Simulation summary

Calculations on monoclinic ordered Sn0.75Ge0.25C (Cm) with r²SCAN yield a volume of 21.1 Å³ per atom.
With GGA-PBEsol, we obtain for tetragonal In4La5Sr (P4/mmm) a volume of 32.4 Å³ per atom.
Calculations on monoclinic Ge2Lu2O7 (C2/m) with GGA-PBEsol yield a volume of 13.6 Å³ per atom. As measured, Ge2Lu2O7 (P41212) has a volume of 12.57 Å³/atom (diffraction).
Calculations on cubic AlAu4Ga3Zr4 (P-43m) with r²SCAN+D3(BJ)-ATM yield a volume of 20.4 Å³ per atom.
With DFT-LDA, we obtain for monoclinic SnTa2Te6 (C2/m) a volume of 27.3 Å³ per atom.
Calculations on K2Ni3S4 (Fddd) with r²SCAN yield a volume of 20.8 Å³ per atom. As measured, it has a volume of 20.80 Å³/atom (diffraction).
With SevenNet-0 (machine-learned potential), we obtain for MgTi5N6 (C2/m) a volume of 9.7 Å³ per atom.
With GGA-PBEsol, we obtain for monoclinic Al8Mo3 (C2/m) a volume of 14.8 Å³ per atom.
Calculations on rhombohedral Br6SnZr (R-3) with PET-OMat-S (machine-learned potential) yield a volume of 34.5 Å³ per atom.
With r²SCAN, we obtain for tetragonal Ag4InSc5 (P4/mmm) a volume of 20.4 Å³ per atom.
Calculations on orthorhombic CrFe6Mn3Mo2 (Immm) with PET-OMat-S (machine-learned potential) yield a volume of 12.0 Å³ per atom.
Calculations on Hg2SiS4 (I-42m) with HSE yield a volume of 25.0 Å³ per atom.